{"compound": "hexagonal Br6 Ce1 La1", "space_group": "P-6, No. 174", "system": "[11-20] axis strained by +2%, remaining dimensions unchanged", "method": "DFT-PBE", "net magnetic moment μ [μB/atom]": 0.12}
{"compound": "fluorite IrO2", "method": "DFT (LDA)", "average DOS within approximately ±0.2 eV of the Fermi level [states/eV per atom]": 0.477, "average band velocity magnitude at EF [10⁵ m/s]": 4.559}
{"compound": "tetragonal Co1 Hf1 Ni1 Si2", "space_group": "I-4m2, No. 119", "system": "uniaxial strain ε = +1.5% along [001]", "method": "DFT-PBE", "average DOS within approximately ±0.2 eV of the Fermi level [states/eV per atom]": 0.616, "DOS spin polarization near EF [%]": 8.93, "maximum local spin moment [μB]": 0.459, "ΔE vs. the undeformed cell [meV per atom]": 1.835, "axial stress under uniaxial loading (tensile positive) [GPa]": 2.885}
{"compound": "AgCu2Au", "space_group": "P3m1", "system": "+1.2% biaxial strain in the (10-10) plane", "method": "EAM (force field)", "atomic volume [Å^3/atom]": 14.9}
{"compound": "alpha-Ta2C", "space_group": "P-3m1, No. 164", "system": "-2% biaxial strain parallel to (0001)", "method": "DFT-PBEsol", "remark": "without LO-TO splitting", "maximum zone-center phonon frequency (no LO-TO splitting) [cm-1]": 694}
{"compound": "monoclinic ordered Ge0.75Si0.25O2", "space_group": "C2, No. 5", "system": "-0.8% biaxial strain parallel to (010)", "method": "DFT-PBE", "a [Å]": 7.147, "length of lattice vector b [Å]": 7.222, "c-axis lattice parameter [Å]": 7.146, "volumetric mass density [g cm⁻³]": 3.367, "mean NN distance [Å]": 1.709, "d_min(Si–first shell) [Å]": 1.635}
{"compound": "hexagonal Br1 Cl2 Na3", "space_group": "P-6m2, No. 187", "system": "+1.5% biaxial strain parallel to (0001)", "method": "DFT-PBEsol", "ΔE vs. the undeformed cell [meV per atom]": 1.659, "average in-plane stress (tensile positive) [GPa]": 0.734}
{"compound": "rhombohedral Hg1 Pb3 Te4", "space_group": "R3m, No. 160", "method": "DFT-PBE", "volumetric mass density [g cm⁻³]": 6.170, "mean NN distance [Å]": 3.027, "a [Å]": 4.671, "c-axis lattice parameter [Å]": 56.93, "avg. NN distance at the Pb site (4 neighbors) [Å]": 3.198}
{"compound": "willemite-II Si3N4", "method": "AM05", "atomic volume [Å^3/atom]": 9.7, "experiment": "Si3N4 (P63/m): volume = 10.40 Å³/atom (295 K, diffraction)"}
{"compound": "cubic Ru3 Si1", "space_group": "Fm-3m, No. 225", "method": "DFT-r2SCAN", "remark": "doubtful", "atomic volume [Å^3/atom]": 13.6}
{"compound": "TiMo3CN3", "space_group": "P3m1", "method": "DFT (LDA)", "average DOS within approximately ±0.2 eV of the Fermi level [states/eV per atom]": 0.298}
{"compound": "trigonal ordered MnSe0.5Te0.5", "space_group": "P3m1, No. 156", "method": "DFT-HSE06", "remark": "not the ground state", "net magnetic moment μ [μB/atom]": 2.50}
{"compound": "orthorhombic C1 N1 Ta1 W1", "space_group": "Pmm2, No. 25", "system": "[001] axis strained by +3%, remaining dimensions unchanged", "method": "WC", "average DOS within approximately ±0.2 eV of the Fermi level [states/eV per atom]": 0.102}
{"compound": "rhombohedral Cl3 Cs1 Pb1", "space_group": "R3m, No. 160", "system": "+1% biaxial strain parallel to (0001)", "method": "AM05", "calculated smallest valence-to-conduction band gap at the same k-point [eV]": 1.876}
{"compound": "trigonal Al2 Ga1 Sb3", "space_group": "P3m1, No. 156", "system": "+2.4% biaxial strain parallel to (10-10)", "method": "PBE+SOC", "remark": "doubtful: the gap is so narrow that the bands may be crossed or inverted", "calculated electronic band gap [eV]": 0.03}
{"compound": "trigonal Al1 N3 Sc1 Y1", "space_group": "P3m1, No. 156", "system": "uniaxial strain ε = -0.8% along [1-100]", "method": "LAK", "calculated smallest valence-to-conduction band gap at the same k-point [eV]": 2.178}